Computed values

Neutral interstitial N in ordered Hf<sub>0.5</sub>Ti<sub>0.5</sub>N (No. 123) (relative to the pure elements, supercell of 32 atoms) was studied in GGA-PBEsol, where its defect formation enthalpy ΔH<sub>f</sub> equals 2.29 eV. the anatase-type ZrO<sub>2</sub> (100) surface (6.0-Å-thick slab) was studied in GGA-PBE, where its VBM depth below vacuum equals 6.49 eV. Within GGA-PBE, SnSi3CGe3 (R3m) is found to have a unit-cell edge length a of 7.659 Å and a c of 9.559 Å. Within PBE+D3(BJ), a neutral W vacancy (site 1 of 2) in WTe2 (Pmn21) (24-atom cell) is found to have a mean outward displacement of first-shell atoms from the defect site of 0.044 Å and a greatest distance moved by any host atom of 0.929 Å. TiGe<sub>2</sub>O<sub>6</sub> (No. 5) was studied in r²SCAN, where its calculated band gap equals 4.78 eV. CaMoO4 (I41/a) was studied in r²SCAN (remark: doubtful: it includes the strain energy of another functional's geometry), where its E<sub>f</sub> equals -2.79 eV atom⁻¹. Experimentally, CaMoO4 (I41/a) has a formation enthalpy of -1545 kJ/mol (298.15 K, solution calorimetry and solubility). the α-Ga<sub>2</sub>O<sub>3</sub> (0001) surface (No. 167) (13.4-Å-thick slab) was studied in GGA-PBEsol, where its VBM depth below vacuum equals 6.93 eV. Within PBE0, a neutral Bi-on-Sb antisite defect in La<sub>4</sub>BiSb<sub>3</sub> (No. 221) (32 atoms per supercell) is found to have a calculated width of the largest electronic gap close to E<sub>F</sub> of 1.066 eV and a calculated E<sub>gap</sub> (HOMO-LUMO) of 1.066 eV. the ordered Hf<sub>0.5</sub>Ti<sub>0.5</sub>O<sub>2</sub> (100) surface (No. 119) (5.8-Å-thick slab) was studied in GGA-PBEsol (remark: doubtful: the cells may differ in a second way, such as a distortion that only some of them made, so their differences needn't come from the stated change), where its EA equals 4.11 eV. Within PBE+D3(BJ), an atomically thin sheet of ordered TiSnS<sub>3.5</sub>Se<sub>0.5</sub> (No. 8) (2-layer stack) is found to have a mean distance to the closest neighbouring atom of 2.472 Å, a geometric thickness (center to center of the outermost atoms) of 8.787 Å and a mean layer spacing of 5.744 Å. Within revPBE, quartz-type GeO<sub>2</sub> (remark: doubtful: it includes the strain energy of another functional's geometry) is found to have an E<sub>f</sub> of -1.45 eV atom⁻¹. Experiment gives it a formation enthalpy of -131.7 kcal/mol (quartz type). An atomically thin sheet of WSeS was studied in PET-OMat-S (machine-learned potential), where its Γ-point frequency of the computational cell's topmost phonon branch equals 400.6 1/cm. Within r²SCAN, a neutral Si vacancy (site 5 of 5) in SiC (Cm) (30-atom cell) (remark: doubtful) is found to have a DOS within ~0.4 eV of E<sub>F</sub> of 0.068 states/eV per atom. A neutral Cu vacancy in CuGaAl (F-43m) (24-atom cell, from the pure elements) was studied in PET-MAD-S 1.6 (machine-learned potential), where its defect formation enthalpy ΔH<sub>f</sub> equals 1.23 eV. A neutral Si-on-Ge antisite defect in GeSi<sub>2</sub>O<sub>6</sub> (No. 5) (36 atoms per supercell) was studied in GGA-PBEsol, where its mean outward displacement of first-shell atoms from the defect site equals -0.118 Å and its greatest distance moved by any host atom equals 0.142 Å. A (10-10)-cut slab of NbN (approx. thickness 8 Å, Ta instead of the outermost Nb) was studied in rev-vdW-DF2, where its calculated band gap equals 0.00 eV. Within GGA-PBE, the ordered Sn<sub>0.5</sub>Si<sub>0.5</sub>C (11-20) surface (No. 156) (5.0-Å-thick slab) is found to have a mean distance to the closest neighbouring atom of 1.905 Å, a distance between the top and bottom atomic planes of the slab of 3.807 Å and a shortest interatomic distance of 1.607 Å. Within GGA-PBE, the Bi-I (10-11) surface (11.3-Å-thick slab) is found to have a surface energy per unit area of 0.27 J/m². As measured, Bi (phase not stated) has a mean surface energy of 0.5 J/m² (513 K). An atomically thin sheet of CdI2-type SnSe<sub>2</sub> (2-layer stack) was studied in PBE+D3, where its calculated band gap equals 0.64 eV. As measured, bulk SnSe2 (P-3m1) has a band gap of 1.02 eV. An atomically thin sheet of ordered InSe<sub>0.5</sub>S<sub>0.5</sub> (No. 160) (4-layer stack) was studied in LDA (remark: doubtful), where its VBM depth below vacuum equals 6.08 eV. the zincblende Si<sub>0.5</sub>Ge<sub>0.5</sub> (110) surface (slab thickness 11.8 Å, H-passivated) was studied in HSE06@PBE, where its VBM depth below vacuum equals 4.79 eV. Within LDA, an atomically thin sheet of BP (No. 194) (2-layer stack) is found to have an EA of 5.09 eV. Within rigid-ion Morse (force field), TiGeO<sub>4</sub> (No. 186) is found to have a volume of 22.0 Å3/atom. Si incorporated on the Ga sublattice in ordered Ga<sub>0.5</sub>Al<sub>1.5</sub>O<sub>3</sub> (No. 146) (1 of 4 replaced) was studied in GGA-PBE, where its calculated width of the largest electronic gap close to E<sub>F</sub> equals 4.333 eV and its calculated E<sub>gap</sub> (HOMO-LUMO) equals 0.000 eV. Experimentally, Ga0.5Al1.5O3 (alloy, R-3c) has a band gap of 7.88 eV (film, XPS energy-loss onset). Within GGA-PBE, the Al<sub>6</sub>As<sub>3</sub>SbP<sub>2</sub> (010) surface (No. 8) (12.1-Å-thick slab) is found to have a VBM depth below vacuum of 4.95 eV. Within HSE06+D3(BJ), wurtzite LiCl is found to have a calculated band gap of 7.27 eV. When LiCl (Fm-3m) is measured, the band gap is 9.5 eV (approximate, exciton absorption not clearly separated, optical absorption). Within LDA, the LiFe<sub>6</sub>Ge<sub>4</sub> (0001) surface (No. 166) (12.8-Å-thick slab) is found to have a work function of 4.97 eV. the MoGe<sub>2</sub> (100) surface (No. 62) (9.5-Å-thick slab) was studied in GGA-PBEsol, where its surface energy per unit area equals 2.05 J/m². Mo incorporated on the Zr sublattice in ZrTi<sub>2</sub>N<sub>3</sub> (No. 164) (1 of 4 replaced) was studied in PET-OMAD-S (machine-learned potential), where its ΔE<sub>sub</sub> equals 3.02 eV. Within GGA-PBEsol, a neutral missing Ti atom (site 1 of 7) in ordered Hf<sub>0.125</sub>Ti<sub>0.875</sub>Si (No. 6) (32 atoms per supercell) is found to have a DOS within ~0.4 eV of E<sub>F</sub> of 0.471 states/eV per atom. Within GGA-PBEsol, the (11-20) surface of Hg2Zn3S4Se (R3m) (5.9 Å film) is found to have a mean distance to the closest neighbouring atom of 2.322 Å, a distance between the top and bottom atomic planes of the slab of 4.538 Å and a shortest interatomic distance of 2.233 Å. Fe incorporated on the Ir sublattice in γ-brass Ir<sub>2</sub>Zn<sub>11</sub> (1 of 4 replaced) was studied in PET-OMat-S (machine-learned potential), where its ΔE<sub>sub</sub> equals 1.11 eV.